Calculated properties

Al4Ir5W (space group #123) by r2SCAN meta-GGA → V/N 14 Å3/atom
Pd7Zr3Si4 (space group #12) by r2SCAN meta-GGA → V/N 16 Å3/atom
KYZnSe3 (space group Cmcm) by r2SCAN+rVV10 → V/N 27 Å3/atom
CrCuKCl6 (space group #5) by r2SCAN+U+rVV10 → V/N 25 Å3/atom
IrAuTe4 (space group #10) by r2SCAN+rVV10 → V/N 27 Å3/atom
La3N2I3 (space group #63) by r2SCAN+rVV10 → V/N 29 Å3/atom
Yb2Te5O13 (space group #2) by r2SCAN+rVV10 → V/N 15 Å3/atom [experimental value: volume 15.00 Å³/atom (diffraction)]
Sr2YGeS5 (space group Cmc21) by r2SCAN meta-GGA → V/N 25 Å3/atom
Ir2NbHf (space group #123) by r2SCAN meta-GGA → V/N 17 Å3/atom
Pt2Ir2La3Ge4 (space group #71) by r2SCAN meta-GGA → V/N 21 Å3/atom
Co2Sb3 (space group #167) by r2SCAN meta-GGA → V/N 19 Å3/atom
TaRhPd (space group Cmcm) by r2SCAN meta-GGA → V/N 15 Å3/atom
GaSn4Te5 (space group Immm) by r2SCAN+rVV10 → V/N 30 Å3/atom
L12 AlCu3 by r2SCAN meta-GGA → V/N 12 Å3/atom
Pt4TiLa2Si3 (space group #115) by r2SCAN meta-GGA → V/N 19 Å3/atom
C15H11NO2S (space group #2) by r2SCAN+rVV10 → V/N 10 Å3/atom
La6BiAs2Se3 (space group C2/m) by r2SCAN+rVV10 → V/N 30 Å3/atom
C8H24F6N2Tc (space group R-3) by r2SCAN+rVV10 → V/N 9 Å3/atom [experimental value: volume 9.01 Å³/atom (200 K, diffraction)]
HfSr2O4 (space group #55) by r2SCAN meta-GGA → V/N 15 Å3/atom
ZrHfS4 (space group #12) by r2SCAN+rVV10 → V/N 23 Å3/atom
Ru3Zr2Yb (space group #123) by r2SCAN meta-GGA → V/N 18 Å3/atom
Zn4FeTi (space group #216) by r2SCAN meta-GGA → V/N 14 Å3/atom
InAuMg2Se4 (space group #121) by r2SCAN+rVV10 → V/N 27 Å3/atom
LiPa4O10 (space group I4/m) by r2SCAN meta-GGA → V/N 13 Å3/atom